## AlBGaN₃ (space group P3m1, trigonal), at 5 GPa
HSE06 results
calculated bandgap energy: 4.11 eV

## AgW (space group R3̄m, rhombohedral)
PBEsol results
cell volume per atom: 16.0 A^3/atom

## S₈SnTi₂Zr (space group P2, monoclinic)
rev-vdW-DF2 results
cell volume per atom: 20.9 A^3/atom

## GePbSn₂ (space group Pm, monoclinic)
PET-OMAD-S (machine-learned potential) results
G_H: 15.72 GPa
modulus of elasticity (Hill average): 41.69 GPa
Hill-averaged Poisson ratio: 0.326
speed of sound (longitudinal, polycrystalline): 3.064 km s⁻¹
polycrystalline shear wave velocity: 1.558 km s⁻¹
Debye temperature Θ_D from the average sound velocity: 161.8 K

## HfZrS4 (space group P-3m1), +1.6% biaxial strain in the (0001) plane
PBE+D3(BJ) results
lattice parameter along the a axis: 3.675 Å
c-axis length: 11.39 Å
density ρ: 4.962 g cm⁻³
average distance from each atom to its closest neighbor: 2.560 Å
d_min(Hf–first shell): 2.556 Å
largest Hf–ligand distance in the first coordination shell: 2.556 Å

## CsRbHfCl6 (space group F-43m)
PBE results
Hill-averaged Poisson ratio: 0.283
speed of sound (longitudinal, polycrystalline): 2.114 km s⁻¹
polycrystalline shear wave velocity: 1.163 km s⁻¹
Debye temperature Θ_D from the average sound velocity: 120.4 K

## GeSi (space group Pmma, orthorhombic)
PBE results
lattice parameter along the a axis: 3.972 Å
b-axis lattice constant: 3.967 Å
c-axis length: 11.22 Å
density ρ: 3.783 g cm⁻³
average distance from each atom to its closest neighbor: 2.420 Å
closest interatomic contact involving silicon: 2.393 Å

## MgSeTeZn (space group Pmm2, orthorhombic)
PBEsol+U results
lowest zone-centre optic mode frequency (negative when imaginary): 53.06 cm⁻¹

## CaBi2SnO6 (space group R-3)
HSE06@PBE results
calculated bandgap energy: 3.99 eV

## MoO₁₂W₃ (space group P4/mmm, tetragonal)
PBEsol results
calculated bandgap energy: 0.18 eV

## Cd₇Si (space group P4/mmm, tetragonal)
PBE results
lowest zone-centre optic mode frequency (negative when imaginary): 40.22 cm⁻¹

## Al₂FeLa₃O₉ (space group P4/mmm, tetragonal), +2% strain applied along the [001] axis
PBEsol results
net magnetic moment μ: 0.17 μB per atom

## ZrPtGe2 (space group Pmn21)
rSCAN results
average DOS within approximately ±0.2 eV of the Fermi level: 0.365 states/eV per atom

## scheelite-type AgO₄Re
SevenNet-l3i5 (machine-learned potential) results
G_H: 3.98 GPa
modulus of elasticity (Hill average): 11.33 GPa
C11: 35.13 GPa
C12: 11.58 GPa
C13: 27.48 GPa
C33: 50.26 GPa

## C₂SiTi (space group P3m1, trigonal), -1.5% biaxial strain parallel to (112̄0), zero out-of-plane strain
MACE-MPA-0+D3(BJ) (machine-learned potential) results
energy relative to the unstrained structure: 7.038 meV per atom
⟨σ_∥⟩ (tension positive): -6.766 GPa

## Fe₅Pt (space group P4/mmm, tetragonal)
PBE results
average DOS within approximately ±0.2 eV of the Fermi level: 0.882 states/eV per atom
degree of spin polarisation around E_F: -45.31 %
max. atomic spin moment m_s: 2.831 μ_B

## Fe₂LaO₆Y (space group P3̄m1, trigonal)
r²SCAN results
remark: not the ground state
max. atomic spin moment m_s: 3.637 μ_B

## CsPt2S3 (space group R-3m)
r²SCAN results
average electron effective mass: 0.53 mₑ

## HfSi₈Ti₂V (space group C222, orthorhombic)
PET-MAD-S 1.6 (machine-learned potential) results
bulk modulus K: 136 GPa

## CdZnSSe (space group R3m)
PET-OMat-S (machine-learned potential) results
cell volume per atom: 24.9 A^3/atom

## GaP (space group P6̄m2, hexagonal)
PET-MAD-S 1.6 (machine-learned potential) results
ΔE (vs. R3̄m phase): 529.4 meV per atom

## O₆Sr₂TaTi (space group P4/mmm, tetragonal)
PBE results
enthalpy of formation: -3.19 eV/atom

## Ba₂O₆RuTi (space group P4/mmm, tetragonal)
SevenNet-l3i5 (machine-learned potential) results
remark: without LO-TO splitting
highest phonon wavenumber at q = 0 (without LO–TO splitting): 587 cm⁻¹

## BrGaMnSe₂ (space group P2/m, monoclinic)
LDA (VWN) results
remark: not the ground state
calculated bandgap energy: 0.00 eV

## AgNi₃ (space group Cmmm, orthorhombic)
EAM (force field) results
bulk modulus K: 123 GPa

## alpha-SnO (space group P4/nmm)
rVV10 results
cell volume per atom: 18.7 A^3/atom
expt.: volume = 18.13 Å³/atom (296 K, diffraction)

## ScInN2 (space group P-6m2), +1.2% uniaxial strain along [0001]
PBEsol results
energy relative to the unstrained structure: 1.088 meV per atom
uniaxial normal stress (compression negative): 2.188 GPa

## RuSi2 (space group Fm-3m)
PET-OMat-S (machine-learned potential) results
lowest zone-centre optic mode frequency (negative when imaginary): 270.6 cm⁻¹

## B₈CoMn (space group P2/m, monoclinic), +3% (001) biaxial strain
PBE results
largest Mn–ligand distance in the first coordination shell: 2.329 Å
out-of-plane strain ε_⊥ for the (001) orientation: -1.181 %

## CGe₄Si₅ (space group R3m, rhombohedral)
MS2 results
average DOS within approximately ±0.2 eV of the Fermi level: 0.039 states/eV per atom

## Sr2BiNbO6 (space group P4/mmm)
PBE results
enthalpy of formation: -2.24 eV/atom

## GeO₄Si (space group C2, monoclinic), +1.2% strain applied along the [100] axis
optB88-vdW results
remark: doubtful
hole conductivity effective mass (directional harmonic mean): 2.381 mₑ